{"compound": "antifluorite Rb₂S", "space_group": "Fm3̄m, no. 225", "system": "-1% equibiaxial strain in (001)", "method": "PBE", "theoretical density [g/cc]": 2.878, "average nearest-neighbor distance [angstrom]": 3.363, "minimum first-shell coordination distance d_min of Rb [angstrom]": 3.363, "largest Rb–ligand distance in the first coordination shell [angstrom]": 3.363, "strain perpendicular to the (001) plane [%]": 0.656, "measured": "unstrained Rb2S (cubic, Fm-3m): density = 2.91 g/cm³ (298 K)"}
{"compound": "HfN", "space_group": "P63/mmc", "system": "at 5 GPa, started as NiAs type", "method": "PBE", "remark": "doubtful: it includes the strain energy of another functional's geometry", "enthalpy relative to the P63/mmc phase [meV per atom]": 340.0}
{"compound": "L12 PtNi₃", "method": "vdW-DF-cx", "remark": "without LO-TO splitting", "highest optical phonon frequency at Γ [cm⁻¹]": 289}
{"compound": "Na₄FeO₃ (sodium iron oxide)", "space_group": "Cc, no. 9", "system": "uniaxial [001] strain of -1%", "method": "PET-OMat-S (machine-learned potential)", "volume per atom [Å³ per atom]": 15.4, "measured": "unstrained Na4FeO3 (Cc): volume = 14.99 Å³/atom (diffraction)"}
{"compound": "ordered Nb₃Al₀.₅In₀.₅", "space_group": "Pm3̄, no. 200", "method": "PBEsol", "volume per atom [Å³ per atom]": 17.6}
{"compound": "NiAs-type MoN", "space_group": "P6₃/mmc, no. 194", "system": "+2.25% equibiaxial strain in (0001)", "method": "PBEsol", "electronic density of states near the Fermi level (within about 0.2 eV) [states/eV per atom]": 0.466, "average vF [10⁵ m/s]": 6.773, "total energy per atom referenced to zero strain [meV per atom]": 20.11, "average in-plane normal stress (+ tensile, − compressive) [GPa]": 14.45}
{"compound": "CaMn2Sb2", "space_group": "P-3m1", "system": "-2.4% biaxial strain in the (0001) plane", "method": "BLYP", "total magnetic moment per atom [Bohr magnetons per atom]": 0.00}
{"compound": "ordered Sn₀.₂₅Ge₀.₁₂₅Si₀.₆₂₅", "space_group": "R3m, no. 160", "system": "+2% equibiaxial strain in (100)", "method": "PBE0", "computed minimum direct energy gap [eV]": 0.843}
{"compound": "L12 ZrIr₃", "space_group": "Pm3̄m, no. 221", "system": "-0.5% equibiaxial strain in (001)", "method": "MACE-MPA-0 (machine-learned potential)", "lowest zone-centre optic mode frequency (negative when imaginary) [cm⁻¹]": 101.2}
{"compound": "orthorhombic YBa₂Cu₃O₇", "system": "uniaxial [100] strain of -1%", "method": "PBEsol", "computed bandgap [eV]": 0.00}
{"compound": "intermetallic NiFe", "space_group": "Pm3̄m, no. 221", "method": "PBE", "theoretical density [g/cc]": 8.206, "average nearest-neighbor distance [angstrom]": 2.469, "length of lattice vector a [angstrom]": 2.851, "average distance from the Ni site to its 8 nearest neighbors [angstrom]": 2.469, "measured": "NiFe (tetrataenite, P4/mmm): density = 8.28 g/cm³"}
{"compound": "Ge1 Mg1 O2", "space_group": "P4mm, no. 99", "method": "vdW-DF-cx", "remark": "without LO-TO splitting", "highest optical phonon frequency at Γ [cm⁻¹]": 621}
{"compound": "IrCoSi (iridium cobalt silicide)", "space_group": "Pm, no. 6", "method": "PBEsol", "average distance from the Ir site to its 13 nearest neighbors [angstrom]": 2.640}
{"compound": "As4 Si3", "space_group": "P31c, no. 159", "method": "PBEsol+D3", "remark": "doubtful: it includes the strain energy of another functional's geometry", "formation energy [eV per atom]": 0.12}
{"compound": "Mg₃CdZn₄O₈ (magnesium cadmium zinc oxide)", "space_group": "Pm, no. 6", "method": "PBE0@PBE", "computed minimum direct energy gap [eV]": 3.658}
{"compound": "ZrTa2N3", "space_group": "P-3m1", "method": "PBEsol", "volume per atom [Å³ per atom]": 10.9}
{"compound": "B1 Sb1", "system": "2D sheet", "method": "r2SCAN", "average in-plane Young's modulus of the sheet [N/m]": 92.83}
{"compound": "quartz-type AlAsO₄", "system": "+1.5% equibiaxial strain in (0001)", "method": "PBEsol", "me* [m_e]": 0.51}
{"compound": "ordered Si₀.₅Ge₂.₅N₄", "space_group": "Pm, no. 6", "system": "[010]–[001] shear strain: +0.75%", "method": "PBEsol+D3(BJ)", "me* [m_e]": 0.27}
{"compound": "intermetallic TiMoAl₆", "space_group": "P4/mmm, no. 123", "system": "(001) biaxial strain, ε∥ = -3.6%, ε⊥ = 0", "method": "LDA", "electronic density of states near the Fermi level (within about 0.2 eV) [states/eV per atom]": 0.263, "total energy per atom referenced to zero strain [meV per atom]": 46.47, "average in-plane normal stress (+ tensile, − compressive) [GPa]": -15.18}
{"compound": "NiCu", "space_group": "P-6m2", "method": "PBEsol", "formation energy [eV per atom]": 0.02}
{"compound": "antiperovskite Cr₃GaN", "space_group": "Pm3̄m, no. 221", "system": "uniaxial [111] strain of +3%", "method": "PBEsol", "volume per atom [Å³ per atom]": 10.9}
{"compound": "MgSnZn₂O₄ (magnesium tin zinc oxide)", "space_group": "P4̄2m, no. 111", "system": "uniaxial [001] strain of +1.6%", "method": "PBE", "volume per atom [Å³ per atom]": 14.1}
{"compound": "2H-MoTe₂", "space_group": "P6₃/mmc, no. 194", "system": "+2% equibiaxial strain in (0001)", "method": "rVV10", "total energy per atom referenced to zero strain [meV per atom]": 8.501, "average in-plane normal stress (+ tensile, − compressive) [GPa]": 2.507}
{"compound": "intermetallic CoCu", "space_group": "P6₃/mmc, no. 194", "method": "PBEsol", "formation energy [eV per atom]": 0.16}
{"compound": "BaSrTi₂O₆ (barium strontium titanium oxide)", "space_group": "P4mm, no. 99", "system": "uniaxial [100] strain of -1.2%", "method": "PBE0", "computed minimum direct energy gap [eV]": 4.612, "measured": "BaSrTi2O6 (alloy, Pm-3m): smallest direct gap = 3.96 eV (film, optical transmittance)"}
{"compound": "ordered W₀.₅Mo₀.₅Al₅", "space_group": "P312, no. 149", "method": "PET-OMAD-S (machine-learned potential)", "bulk modulus [GPa]": 132}
{"compound": "ScRuGe", "space_group": "P-62m", "method": "r2SCAN", "length of lattice vector a [angstrom]": 6.964, "lattice parameter c [angstrom]": 3.462, "theoretical density [g/cc]": 7.492, "average nearest-neighbor distance [angstrom]": 2.599, "minimum first-shell coordination distance d_min of Sc [angstrom]": 2.742, "largest Sc–ligand distance in the first coordination shell [angstrom]": 2.993, "measured": "a = 6.948 Å (Guinier powder X-ray diffraction)"}
{"compound": "K3Mn2Cl7", "space_group": "I4/mmm", "method": "LDA", "total magnetic moment per atom [Bohr magnetons per atom]": 0.83}
{"compound": "CuAgCl₂ (copper silver chloride)", "space_group": "P4̄m2, no. 115", "system": "under an applied pressure of 3 GPa", "method": "PBE+D4", "computed bandgap [eV]": 0.18}
{"compound": "HfSnO4", "space_group": "P-4m2", "method": "MACE-MPA-0 (machine-learned potential)", "volume per atom [Å³ per atom]": 11.5}
{"compound": "InScGaAlO6", "space_group": "R3", "system": "+1.5% uniaxial strain along [0001], other dimensions held", "method": "PBEsol", "total energy per atom referenced to zero strain [meV per atom]": 1.972, "uniaxial tensile stress (negative in compression) [GPa]": 4.445}